HSE06 predicts that the point defect Cl_O (site 1 of 9) in gallium aluminum oxide (GaAlO3) (space group Cm) (site fraction 1/27) has a calculated widest gap near the Fermi level of 4.132 eV and a calculated gap between filled and empty levels of 0.000 eV. Experiment gives GaAlO3 (alloy, R-3c) a band gap of 6.45 eV (film, XPS energy-loss onset).
HSE06 gives the (001) surface of Ba2Sr6Ca (space group C2/m) (11.9 Å film) a calculated band gap of 0.0 eV.
vdW-DF-C09 gives the point defect Ti_Hf (16-fold site) in HfCr3 intermetallic (space group C2/m) (site fraction 1/9) (remark: doubtful: it includes the strain energy of another functional's geometry) a substitution energy of 0.0 eV.
HSE06 gives titanium platinum silicide (TiPt3Si6) (space group P3m1) a density of states within about 0.2 eV of the Fermi level of 0.327 states/eV per atom.
PBEsol predicts that the neutral point defect Fe_Pd in Fe2PtPdNi4 intermetallic (space group P4/mmm) (periodic cell with 32 atoms) has a density of states within about 0.4 eV of the Fermi level of 0.892 states/eV per atom, a spin polarisation near the Fermi level of -56.04 %, a net spin moment of the cell of 39.93 μB and a largest spin moment on one atom of 3.011 μB.
r2SCAN+rVV10 predicts that the neutral point defect V_Sb (next to 2 Fe and 8 Ti) in titanium iron antimonide (Ti10FeSb5) (space group C2) (periodic cell with 32 atoms) has a density of states within about 0.4 eV of the Fermi level of 0.954 states/eV per atom, a spin polarisation near the Fermi level of -8.87 % and a largest spin moment on one atom of 2.022 μB.
HSE06 gives a (10-10) film of Ti3In3Al2 (about 13 Å thick (on the ordered crystal's own axes)) a density of states within about 0.2 eV of the Fermi level of 0.400 states/eV per atom.
HSEsol predicts that MgZrIrAl intermetallic (space group F-43m) has an electron effective mass of 1.12 m_e.
r2SCAN gives the point defect Fe_Sb in tetradymite-type Sb2SeTe2 (space group R-3m) (site fraction 1/14) a calculated widest gap near the Fermi level of 0.269 eV and a calculated gap between filled and empty levels of 0.269 eV. In the lab, undoped Sb2SeTe2 (R-3m) shows a band gap of 0.34 eV (296 K, optical transmission).
PBEsol gives the (10-10) surface of ScPtNiGa intermetallic (space group P63mc) (film thickness 3.6 Å) a surface energy of 2.1 J/m2.
HISS+SOC gives the (101) surface of barium lutetium oxide (Ba3Lu2O6) (space group I4/mmm) (film thickness 12.6 Å) an ionization potential of 5.4 eV.
OFR2 predicts that a neutral Ti vacancy (next to 3 C, 1 N and 2 O) in Ti8C4NO3 (space group R-3m) (32-atom cell, from the pure elements) (remark: doubtful: it includes the strain energy of another functional's geometry) has a formation energy of 4.0 eV.